First-principles data

* In₃Ga₂As₄Sb in R3m, #160, substitutional Hg on the Ga site (Hg_Ga) (site 2 of 2), 1 in 8: PBEsol (remark: doubtful) substitutional energy 0.90 eV
* Sn₃BiTe₄ in R-3m, #166, (10-10) slab, 5.3 Å film: LDA density of states N(E) averaged over approximately EF ± 0.2 eV 0.275 states/eV per atom
* Bi₂Se₂Te in R3m, #160, two-dimensional structure, 2 layers: HSE06+D3 calculated minimum direct energy gap 0.883 eV; vs experimental value: bulk Bi2Se2Te (alloy, R-3m): band gap = 0.25 eV (ARPES at 10-80 K)
* ZrSSe in P2/m, #10, two-dimensional structure, 3 layers: r²SCAN+rVV10 ionization potential (IP) 6.21 eV
* Sr3MnN3 in P63/m, S substituting for N, 1 in 12: optB86b-vdW density of states N(E) averaged over approximately EF ± 0.4 eV 0.500 states/eV per atom, spin polarization around the Fermi energy 46.99 %, total spin moment ms of the cell 6.181 μ_B, maximum atom-resolved spin moment 1.689 μ_B
* CaGe3, (101) film, about 13 Å thick, with Si for the outermost Ge: PBEsol avg. NN distance rNN 2.660 Å, z_max − z_min of the atomic positions 11.42 Å, first-neighbor distance from a substitutional site to the film's host atoms 2.469 Å
* CsAlBiH in P3m1, #156: HISS+SOC volume per atom 30.0 A^3/atom
* delafossite AgInO2 in R-3m, Fe substituting for In, 25% Fe: r2SCAN total spin moment ms of the cell 5 μ_B, maximum atom-resolved spin moment 4.130 μ_B
* ZnInGaSe₃Te in P1, #1, neutral Ga-on-Te antisite (Ga_Te), 35-atom cell, from the pure elements: PBEsol formation enthalpy 2.12 eV
* NaCa2NTe in C2/m: HSE06 calculated energy band gap 1.04 eV
* BaIn₂Te₄ in I422, #97, (100) slab, 4.2 Å film: HISS ionization potential (IP) 6.16 eV
* NbPdSi in Pnma, #62, substitutional Pt on the Pd site (Pt_Pd), 1 in 8: HSE06 density of states N(E) averaged over approximately EF ± 0.4 eV 0.406 states/eV per atom